Computed values

[PBEsol] β-Zn2V2O7 (space group C2/m), (110) surface, 5.0 Å film: ionization energy = 7.66 eV
[PBEsol] AgHF2 (space group R-3m), (11-20) surface, 5.5 Å film: ionization energy = 5.93 eV
[HSEsol] ordered CdSe0.5Te0.5 (11-20) surface (space group P3m1), 8.8 Å film: ionization energy = 6.13 eV
[RPBE+D3] ordered Cd0.5Zn0.5Cl2 (space group C2/m), free-standing 2D crystal, 2 layers: ionization energy = 7.75 eV
[PBE] Ge2N2O (0 1 0) surface (space group Cmc2_1), 5.8 Å film: ionization energy = 6.41 eV
[HSE06@PBE] ordered MgS0.25Se0.75 (11-20) surface (space group P-6m2), 8.9 Å film: ionization energy = 6.05 eV
[r2SCAN+rVV10] GaNbS2Se2 (space group Pm), free-standing 2D crystal, 1 layer (remark: doubtful): ionization energy = 5.66 eV
[PBE] ScIn2N3 (1 0 0) surface (space group Cmc2_1), 16.0 Å film: ionization energy = 5.39 eV
[RPBE] Sr2Si (space group Pnma), (010) surface, 5.1 Å film: ionization energy = 0.23 eV
[PBE] Sr2HfO4 (0 1 0) surface (space group Pbam), 10.3 Å film: ionization energy = 4.36 eV
[LDA] 2H-WSSe, free-standing 2D crystal, 1 layer (remark: doubtful): ionization energy = 5.33 eV
[r2SCAN+D3(BJ)] ordered Ga0.5Al1.5O3 (11-20) surface (space group R-3), 9.8 Å film: ionization energy = 8.00 eV
[RPBE] ordered W0.5Mo0.5O3 (space group Pmc2_1), free-standing 2D crystal, 3 layers (remark: doubtful): ionization energy = 8.64 eV
[PBE] As2Se3 (space group C2/m), sheet, 2 layers: ionization energy = 5.13 eV
[PBE0@PBE] orthorhombic BaCl2 (space group Pnma), (001) surface, 9.4 Å film: ionization energy = 8.25 eV
[PBE] Sr2OS (11-20) surface (space group R-3m), 4.0 Å film: ionization energy = 4.27 eV
[HSE06@PBE] Na2PS3 (1 1 0) surface (space group C2/m), 11.1 Å film: ionization energy = 5.71 eV
[PBE] cristobalite silicon(IV) oxide (0 0 1) surface (space group P4_12_12), 5.1 Å film: ionization energy = 7.63 eV; vs lab value: SiO2 (amorphous): ionisation energy = 9.4 eV
[PBEsol] half-Heusler titanium nickel stannide (1 1 0) surface, 4.1 Å film: ionization energy = 4.34 eV
[LDA] alpha-PbO2-type tin(IV) oxide (0 0 1) surface (space group Pbcn), 5.3 Å film: ionization energy = 7.54 eV; vs lab value: SnO2 (rutile, P42/mnm): ionisation energy = 8.5 eV
[HSE06] ordered GaTe0.375Se0.125S0.5, free-standing 2D crystal (remark: doubtful): ionization energy = 5.80 eV
[PBE+D3(BJ)] Sb2Se2Te (space group R3m), free-standing 2D crystal, 1 layer (remark: doubtful): ionization energy = 5.43 eV
[SCAN] boron nitride (space group P-6m2), free-standing 2D crystal, 3 layers: ionization energy = 6.03 eV
[PBE0@PBE] common salt (1 1 0) surface, 6.0 Å film: ionization energy = 7.52 eV; vs lab value: NaCl (Fm-3m): ionisation energy = 8.54 eV (photoelectric threshold)
[r²SCAN] Ga2NP (11-20) surface (space group R3m), 5.3 Å film: ionization energy = 5.39 eV
[PBE] monoclinic lanthanum orthotantalate (0 0 1) surface, 7.6 Å film: ionization energy = 5.63 eV
[rev-vdW-DF2] CdPb3O4 (space group P4mm), free-standing 2D crystal, 2 layers (remark: doubtful): ionization energy = 4.20 eV
[PBEsol] HfO2, (001) film, about 8 Å thick, with S for the outermost O: ionization energy = 6.69 eV
[PBE] PbAs2O6 (space group P-31m), (11-20) surface, 5.0 Å film: ionization energy = 6.83 eV
[r²SCAN] Ta2ZnS4 (space group P-3m1), free-standing 2D crystal, 1 layer: ionization energy = 5.56 eV
[PBE] ordered Ge0.25Si0.75 (11-20) surface (space group R3m), 11.6 Å film, hydrogen-capped: ionization energy = 4.60 eV
[HSE06@PBE] ordered Ga0.5Al0.5N (11-20) surface (space group P3m1), 4.7 Å film: ionization energy = 6.32 eV